{"formula": "ZnAl2GeO6", "sg": "P-6m2, hexagonal", "case": "pressurized to 3 GPa", "xc": "rev-vdW-DF2", "computed band-gap energy [eV]": 0.00}
{"formula": "Cd2AsCl", "sg": "P3m1", "xc": "AM05", "remark": "without LO-TO splitting", "highest optical phonon frequency at Γ [cm⁻¹]": 219}
{"formula": "cubic BaZrO3", "sg": "Pm-3m", "xc": "DFT (LDA)", "computed smallest direct gap [eV]": 3.291, "measured": "smallest direct gap 5.3 eV (cubic perovskite, Γ-Γ)"}
{"formula": "L12 Ni3Fe", "sg": "Pm-3m", "xc": "DFT (r2SCAN)", "net spin moment [Bohr magnetons per atom]": 1.32, "measured": "saturation moment per atom 1.183 μB (magnetic induction)"}
{"formula": "WMoGeSi3", "sg": "Amm2, orthorhombic", "xc": "DFT (PBEsol)", "V/N [Å³/atom]": 13.7}
{"formula": "Ge4TeSe3", "sg": "R3m, rhombohedral", "case": "+3.6% strain along [0001], no Poisson relaxation", "xc": "DFT (PBEsol)", "remark": "doubtful", "energy difference ΔE with respect to the unstrained lattice [meV atom⁻¹]": 4.405}
{"formula": "tantalum titanium tungsten carbide (Ta2TiW2C5)", "sg": "C2/m, monoclinic", "xc": "DFT (r2SCAN)", "average DOS within approximately ±0.2 eV of the Fermi level [states/eV per atom]": 0.316}
{"formula": "tungsten molybdenum sulfide (WMoS4)", "sg": "C2/m, monoclinic", "case": "pressurized to 3 GPa", "xc": "PBE+D3(BJ)", "longest W bond length in the first coordination shell [Å]": 2.396, "(V − V0)/V0 [%]": -4.638}